First-principles data

Compound  Space group  Case  experiment  Method  Remark  Result
Ca2FeOsO6  P21  -  -  r2SCAN+U  -  bulk modulus B 171 GPa
AlRhO3  R3m  (11-20) facet  -  r²SCAN  -  ionization potential 5.21 eV
MgIr2Ga2  P-3m1  -  -  r2SCAN+rVV10  -  calculated density 11.31 g/cc; energy above the convex hull of competing phases 183 meV atom⁻¹; cohesive energy (E_coh) 4.96 eV per atom; electronic density of states at the Fermi level N(E_F) 0.42 per eV per atom
Ag2InGaTe2Se2  C2  temperature: 900, bands: hse06, carriers: holes, doping: 19  -  AMSET without the carriers' screening of phonons (r2SCAN's bands fitted to HSE06's, with spin-orbit coupling)  -  AMSET thermopower at 900 K for 10¹⁹ cm⁻³ hole doping 451 μV K⁻¹; AMSET-calculated p-type power factor maximized over carrier concentration at 900 K 12.5 μW/(cm K²); p-type PF_max (AMSET, best axis, 900 K) 13.4 μW/(cm K²); best-to-worst-axis S²σ ratio at 900 K from AMSET, at the hole concentration that maximises the best-axis S²σ 1.1; p-type zT_max at 900 K for an assumed κ_lat 0.80
ordered Hf2Te0.5S0.5  P63/mmc  -  -  linear response in r2SCAN  -  electron-phonon coupling constant λ (r2SCAN) 0.23
Mg2GaAlO5  Ima2  (010) facet  -  r²SCAN  -  ionization potential 6.99 eV
Ni2HfS4  I41/a  -  -  r2SCAN with the gap of HSE06, with independent particles  -  extinction coefficient k of the film at 248 nm 1.54; 248 nm refractive index (RI) of the film 2.98
Au2Bi3  P63/mmc  -  -  r2SCAN+rVV10  -  formation energy 0.03 eV per atom
manganese(II) aluminate spinel  Fd-3m  temperature: 300, grain: 20  -  HSE  without scattering by spins  lattice thermal conductivity (LTC) along the highest-LTC direction, HSE06-BTE, 300 K 19.04 W/m·K; Tr(κ_L)/3 of the isotope-pure crystal at 300 K from the phonon Boltzmann equation with HSE06 19.05 W/m·K; lattice thermal conductivity κ_a at 300 K (Boltzmann transport, HSE06 hybrid functional) 19.04 W/m·K; BTE-calculated LTC along the b axis at 300 K using HSE06 19.04 W/m·K; κ_L,c (300 K, BTE, HSE06) 19.04 W/m·K
La2Pd11Ga3Th4O10  Cmce  -  -  r²SCAN  -  calculated density 9.65 g/cc; energy above the convex hull of competing phases 55 meV atom⁻¹; cohesive energy (E_coh) 6.10 eV per atom; electronic density of states at the Fermi level N(E_F) 0.33 per eV per atom
ScW2C3  Immm  -  -  r²SCAN  -  formation energy -0.24 eV per atom
Ag3SnGe4P6  I-42m  -  -  r2SCAN with the gap of HSE06, with independent particles  -  extinction coefficient k of the film at 365 nm 2.36; 365 nm refractive index (RI) of the film 4.12
ZnGe3As2  I-4m2  -  -  HSE  -  formation energy -0.12 eV per atom
GdYC4  Cmmm  -  -  r2SCAN, with independent particles  -  extinction coefficient k of the film at 193 nm 0.76; 193 nm refractive index (RI) of the film 2.08
Cs2NaNi2PtRhTe6  C2/m  -  -  r2SCAN+rVV10  -  net magnetic moment μ 0.00 Bohr magnetons per atom
LaBO3  Pmma  -  LaBO3 (high-temperature monoclinic, P21/m): density 5.06 g/cm³ (directly measured density)  r²SCAN  -  calculated density 4.92 g/cc; energy above the convex hull of competing phases 41 meV atom⁻¹; cohesive energy (E_coh) 7.03 eV per atom
ScGaNb2O8  P2  -  -  HSE  -  computed E_g (direct) 4.79 eV
AuRhO2  R-3m  -  -  r²SCAN  -  calculated density 10.84 g/cc; energy above the convex hull of competing phases 61 meV atom⁻¹; cohesive energy (E_coh) 4.27 eV per atom
Ni11Ge2O16  P-1  temperature: 300  -  Boltzmann equation in the hybrid HSE06  without scattering by spins, k-mesh untested  average lattice thermal conductivity at 300 K from the Boltzmann transport equation (HSE06) 14.12 W/m·K; LTC in the most thermally resistive direction at 300 K from the phonon Boltzmann equation at the HSE06 level 12.99 W/m·K; max-to-min anisotropy ratio of the phonon thermal conductivity at 300 K from HSE06 BTE calculations 1.19
BaSrZnGe  F-43m  -  -  r²SCAN  -  shear elastic modulus 23 GPa; Young's modulus 57 GPa
LiMg3Be7BN8  P3m1  -  -  HSE  -  cell volume per atom 7.3 Å³ per atom
Zn3(CN2)2(OH)F  Imm2  -  -  r2SCAN+rVV10  -  cell volume per atom 12.7 Å³ per atom
Mo2O3 (dimolybdenum trioxide)  Pbcn  -  -  r2SCAN+U  -  calculated density 6.86 g/cc; energy above the convex hull of competing phases 20 meV atom⁻¹
rhombohedral dibismuth tritelluride  R-3m  -  volume 33.87 Å³/atom (diffraction)  vdW-DF-cx  -  cell volume per atom 33.9 Å³ per atom
Sr4La5C18  C2/m  -  -  r²SCAN  -  reflectance contrast between polarisations at 633 nm 57 points; avg. imaginary dielectric constant from band-to-band transitions (800–2500 nm) 10.6; mean absorption cross section per unit volume of a small sphere in water at wavelengths from 700 to 1350 nm 35.0 μm² per μm³; mean absorption cross section per unit volume of a small sphere in water at wavelengths from 400 to 700 nm 18.8 μm² per μm³
Ti4AlC3  P63/mmc  -  -  r²SCAN  -  shear elastic modulus 150 GPa; Young's modulus 353 GPa
Mo2TcSi  P42/mmc  -  -  r²SCAN  -  calculated density 9.25 g/cc; energy above the convex hull of competing phases 43 meV atom⁻¹; cohesive energy (E_coh) 5.83 eV per atom; electronic density of states at the Fermi level N(E_F) 0.55 per eV per atom
CuGa  P-6m2  -  -  r2SCAN+rVV10  -  ω_p,a 7.98 eV; b-axis plasma frequency 7.98 eV; c-axis plasma frequency 7.63 eV; highest Drude plasma frequency along any direction 7.98 eV
Na2Si2O5  P21  -  -  r²SCAN  -  computed bandgap energy 5.26 eV
CsAsO3  P-421c  temperature: 300  -  r²SCAN  -  κ_L,c(300 K) from DFT (r2SCAN) + phonon BTE 0.42 W/m·K
γ-copper monoiodide  -  -  -  HSEsol  -  net magnetic moment μ 0.00 Bohr magnetons per atom
PKU-5 (Al4B6O15)  -  (02-21) surface  -  r²SCAN  -  surface energy σ 1.20 J/m2